MS-PBEl gives the (10-10) facet of hexagonal TiRhP in P-62m, #189 (16.2-Å-thick slab) (remark: doubtful: it includes the strain energy of another functional's geometry) a surface energy of 2.34 J/m2. TASK predicts that orthorhombic sodium hydrogen sulfide (NaHS) in Pmc21, #26 has an onset of strong absorption (10 per μm) of 7.704 eV, a reflectance at 589 nm of 4.252 %, a refractive index at 589 nm of 1.520, an extinction coefficient at 589 nm of 0.000, a refractive index at 193 nm of 1.766 and an extinction coefficient at 193 nm of 0.014. HSE06+D3 predicts that H3CdSI3 in P1 has a lattice constant a of 4.654 Å, a lattice constant b of 7.278 Å, a lattice constant c of 7.361 Å, a density of 3.607 g/cm³, a mean distance to the nearest neighbour of 2.019 Å and a mean spacing of the layers of 5.715 Å. DFT (PBEsol) predicts that orthorhombic Zn2CuAg12 in Immm, #71 has a computed band gap of 0.00 eV. HSE06+D3 predicts that an ultrathin sheet of trigonal Li2HfBr6 in P-31m, #162 (1L) has an electron affinity of 3.55 eV. r2SCAN meta-GGA gives a Mn-for-Zn substitution (site 2 of 3) in trigonal Cd3Zn3Se2Te4 in P3m1, #156 (1 of 9 replaced) a substitution energy of -0.08 eV. r²SCAN+rVV10 gives a neutral vanadium monovacancy (next to 4 Pd and 10 V) in tetragonal V7Pd in I4/mmm, #139 (32-atom supercell, V-rich conditions) a formation energy of 2.50 eV. DFT (PBEsol) predicts that hexagonal Ba3MnN3 in P63/m, #176 has a formation energy of -0.79 eV/atom. optPBE-vdW gives tetragonal Cs2NiCl5 in I4mm, #107 (remark: doubtful) an electron effective mass of 2.05 m_e. r2SCAN meta-GGA predicts that a Ta-for-Hf substitution in tetragonal HfCoAl2 in P4/mmm, #123 (1 of 8 replaced) has a density of states within about 0.4 eV of the Fermi level of 0.472 states/eV per atom, a spin polarisation near the Fermi level of -12.64 % and a largest spin moment on one atom of 0.871 μB. DFT (PBEsol) predicts that a F-for-O substitution (next to 2 Ge) in melilite-type Ba2CuGe2O7 (1 of 28 replaced) has a substitution energy of -0.16 eV. SevenNet-0 (machine-learned potential) predicts that monoclinic Hf2PtGe2 in C2/m, #12 has a bulk modulus of 142 GPa. r²SCAN+rVV10 predicts that the (100) surface of ThOsSi3 in I4mm (12.6 Å film) (remark: doubtful: it includes the strain energy of another functional's geometry) has a surface energy of 1.82 J/m2. DFT (PBEsol) predicts that the (10-10) facet of rhombohedral ScHfP2 in R-3m, #166 (4.2-Å-thick slab) has a surface energy of 1.58 J/m2. HISS predicts that an ultrathin sheet of monoclinic TiV2Se6 in C2/m, #12 (2L) (remark: doubtful: the cells may be in different spin or electronic states, so their differences needn't come from the stated change) has a magnetic moment of 0.29 μB/atom. r2SCAN meta-GGA predicts that tetragonal Y2ZnAl in P4/mmm, #123 has a formation energy of -0.45 eV/atom. r2SCAN meta-GGA predicts that the (001) surface of MgLa2 in Cmcm (14.3 Å film) (remark: doubtful: the cells may differ in a second way, such as a distortion that only some of them made, so their differences needn't come from the stated change) has a density of states within about 0.2 eV of the Fermi level of 1.141 states/eV per atom. PET-MAD-S 1.6 (machine-learned potential) predicts that CaAuSb in P63mc has an elastic constant C44 of 28.17 GPa, a Poisson's ratio (Hill average) of 0.261, a longitudinal speed of sound in a polycrystal of 3.297 km/s, a transverse speed of sound in a polycrystal of 1.876 km/s and an elastic Debye temperature of 211.6 K. WC predicts that a Ta-for-Ti substitution in tetragonal ZrTi2Pt9 in P4/mmm, #123 (1 of 4 replaced) (remark: doubtful: the average over energy may be far from the value at the Fermi level itself, and can even change the other way) has a density of states within about 0.4 eV of the Fermi level of 0.800 states/eV per atom. HSE06 hybrid DFT predicts that trigonal CsCdBiBr6 in P312, #149 has a computed widest gap near the Fermi level of 4.399 eV and a computed gap between filled and empty levels of 4.399 eV. MACE-MPA-0+D3(BJ) (machine-learned potential) predicts that Li substituting for Mn (next to 4 Co and 4 Mn) in Mn2CoAl in F-43m (1 in 16) has a substitution energy of 0.86 eV. PBEsol+U predicts that Sr substituting for Sc in ScAlO3 perovskite in Pnma (1 in 8) has a computed widest gap near the Fermi level of 4.417 eV and a computed gap between filled and empty levels of 0.000 eV. rVV10 predicts that monoclinic ordered Hf0.25Zr0.75S2 in P2/m, #10 has a hole mass (harmonic mean over directions) of 0.704 m_e. Experimentally, WS2 (P63/mmc) has a volume of 17.68 Å³/atom (diffraction). r²SCAN+D3(BJ) gives 2H-tungsten disulphide in P63/mmc, #194 a volume of 18.0 Å³/atom.